[DFT-PBE] Ga2NP [R3m, #160], neutral P_i center, supercell of 28 atoms (remark: doubtful): near-Fermi-level density of states (DOS, window half-width ≈ 0.4 eV) = 0.137 states/eV per atom
[PBE+D3(BJ)] AlBNP [P3m1, #156], neutral H_i center, supercell of 36 atoms (remark: doubtful: the moment doesn't fit the electron count, so bands are partly filled on this k-mesh): total magnetic moment per cell = 0.556 μB, largest local magnetic moment (spin contribution) = 0.031 μB
[rev-vdW-DF2] FeSe [P4/nmm, #129], sheet, 1-layer (remark: doubtful): cleavage energy = 0.39 J/m^2
[DFT-PBEsol] Ti2PtNiSi2 [P21/m]: a-axis length = 6.205 Å, length of lattice vector b = 3.704 Å, lattice parameter c = 7.133 Å, density ρ = 8.218 g cm⁻³, avg. NN distance r_NN = 2.399 Å, conventional unit cell angle β = 90.37 deg
[DFT-PBEsol] FeSi-type MnSi: near-Fermi-level density of states (DOS, window half-width ≈ 0.4 eV) = 0.769 states/eV per atom, degree of spin polarisation around E_F = -20.55 %, largest local magnetic moment (spin contribution) = 0.959 μB [measured: ordered moment = 0.4 μB (B20, for Mn, approximate, low-temperature helical phase)]
[DFT-PBE] willemite-II Si3N4, B_Si center, 1-in-12 replacement: substitution energy = 2.42 eV
[DFT-PBE] Hf2Ti2CN3 [R-3m, #166]: a-axis length = 3.150 Å, lattice parameter c = 30.44 Å
[DFT (LDA)] In6Te3Se2S [Cm, #8], sheet, 2L (remark: doubtful): ionisation energy = 5.27 eV
[PET-OMAD-S (machine-learned potential)] WPb2(0001) surface [P6222, #180], 7.6 Å thin film: surface energy γ = 0.63 J/m^2
[DFT-PBEsol] Si4Ge3Sn [P3m1], Al substituting for Si (next to 4 Si), 6.25% Al: near-Fermi-level density of states (DOS, window half-width ≈ 0.4 eV) = 0.096 states/eV per atom
[DFT-PBE] Sn4Si3Ge [Cm, #8] (remark: doubtful): Hill shear modulus = 33.43 GPa, polycrystalline Young's modulus (Hill) = 82.03 GPa, Poisson's ratio (Voigt–Reuss–Hill average) = 0.227, estimated Vickers hardness (empirical correlation) = 5.047 GPa, longitudinal sound speed in the polycrystalline material = 4.544 km s⁻¹, shear sound speed (polycrystalline) = 2.700 km s⁻¹
[DFT-PBE] InGaSb2(0 1 0) surface [Cm, #8], 11.6 Å thin film (remark: doubtful): near-Fermi-level density of states (DOS, window half-width ≈ 0.2 eV) = 0.372 states/eV per atom
[DFT-PBE] TiO2-II [Pbcn]: average volume per atom = 10.5 Å3/atom [measured: TiO2 (P42/mnm): volume = 10.41 Å³/atom (diffraction)]
[DFT-PBEsol] CaF2-type CoSi2, neutral Co_i center, silicon-rich, 24 atoms/cell: defect formation enthalpy ΔH_f = 1.22 eV
[DFT-r2SCAN] Sr2PdPt3 [R-3m, #166]: density ρ = 11.96 g cm⁻³, avg. NN distance r_NN = 2.924 Å, a-axis length = 5.521 Å, lattice parameter c = 13.68 Å, average distance from Pt to its 6 nearest neighbors = 2.768 Å, average distance from Pd to its 6 nearest neighbors = 2.781 Å
[PBE+D3(BJ)] Hf2Se3Te [Cm, #8], sheet, 2L (remark: doubtful): workfunction = 4.92 eV
[DFT-r2SCAN] ThAu2Al2 [P4/nmm, #129]: a-axis length = 4.397 Å, lattice parameter c = 10.41 Å
[DFT-PBEsol] rock-salt AgCl(1 1 0) surface, 9.6 Å thin film: conduction band minimum below the vacuum level = 4.67 eV [measured: AgCl (Fm-3m): electron affinity = 3 eV]
[GW (G0W0@PBEsol)] AgGaSeS [I212121]: calculated band gap E_g = 1.36 eV [measured: AgGaSeS (alloy, I-42d): band gap = 2.33 eV (nanostructure, UV-vis absorption edge extrapolation)]
[DFT (LDA)] orthorhombic PdS2, sheet, 1-layer: conduction band minimum below the vacuum level = 4.68 eV
[DFT-PBE] Fe4Mn2CoPt [P4/mmm, #123]: enthalpy of formation = 0.05 eV/atom
[DFT-PBEsol] Bi2O2Se(1 0 1) surface [I4/mmm, #139], 11.1 Å thin film: conduction band minimum below the vacuum level = 3.28 eV
[DFT-PBEsol] L12 TaCo3 (remark: doubtful: the average over energy may be far from the value at the Fermi level itself, and can even change the other way): near-Fermi-level density of states (DOS, window half-width ≈ 0.4 eV) = 1.076 states/eV per atom
[PBE+D3(BJ)] In2AlAs3 [I-4m2], neutral As vacancy (next to 2 Al and 2 In), 30-atom cell, from the pure elements (remark: doubtful: it includes the strain energy of another functional's geometry): defect formation enthalpy ΔH_f = 3.16 eV
[DFT-HSE06] CuSnO2, sheet: magnetic moment = 0.25 Bohr magnetons per atom
[PET-OMat-S (machine-learned potential)] HfZrTiN3 [Imm2, #44]: average volume per atom = 11.2 Å3/atom
[HSE06@PBE] SrIn2SbP [P63mc, #186] (remark: doubtful: the gap is so narrow that the bands may be crossed or inverted): calculated smallest valence-to-conduction band gap at the same k-point = 0.174 eV
[MACE-MPA-0+D3(BJ) (machine-learned potential)] Al4AsP3O16 [I-4, #82]: bulk modulus B_0 = 19 GPa
[DFT-PBE] LaCo2Ge2 [I4/mmm, #139]: a-axis length = 4.068 Å, lattice parameter c = 10.45 Å, density ρ = 7.718 g cm⁻³, avg. NN distance r_NN = 2.530 Å, minimum distance between any two atoms = 2.362 Å [measured: a = 4.11, c = 10.26 Å (powder X-ray diffraction)]
[PBE+D3(BJ)] Zr3Se2S4 [P-1, #2]: average volume per atom = 22.6 Å3/atom
[DFT-PBEsol] NbP [I41md, #109], neutral V_Nb center, in-plane strain: +1% biaxial, plane: (001), cell size: 36 atoms, μ_P at the P-rich limit (remark: doubtful): defect formation enthalpy ΔH_f = 2.61 eV
[DFT-PBEsol] delafossite LaCuO2 [R-3m], neutral O vacancy, 32-atom cell: average outward movement of the atoms coordinating the defect site = -0.247 Å, largest host-atom relaxation distance = 0.247 Å